## tetragonal ZnLa$_{2}$BaO$_{5}$ in I4/mcm
HSE06 results
static dielectric constant: 33.7
experimental value: static permittivity = 20.3 (ceramic, microwave frequency)

## rock-salt NaBr in Fm-3m
revPBE results
static dielectric constant: 8.4
experimental value: static permittivity = 6.1 (B1, at 2 MHz)

## monoclinic Ca$_{4}$GdO(BO$_{3}$)$_{3}$ (gadolinium calcium oxoborate) in Cm
revPBE results
static dielectric constant: 12.8
experimental value: static permittivity = 9.4 (along a, capacitance at 100 kHz)

## epsilon-FeSi in P213
r²SCAN+D3 results
static dielectric constant: 47.7
experimental value: static permittivity = 300 (single crystal, 20 K, infrared reflectivity with Kramers-Kronig analysis)

## monoclinic Bi$_{4}$O$_{9}$B$_{2}$ in P2$_{1}$/c
r²SCAN results
static dielectric constant: 47.7

## monoclinic LiZnPO$_{4}$ (lithium zinc orthophosphate) in Cc
PBE+D3 results
static dielectric constant: 6.0

## Mg2Si in Fm-3m
GGA-PBEsol results
static dielectric constant: 23.0
experimental value: static permittivity = 20 (300 K, quoted from Madelung's handbook)

## yttrium gallium garnet (YGG)
GGA-PBE results
static dielectric constant: 14.3
experimental value: static permittivity = 11.56 (ceramic, sintered at 1500 C)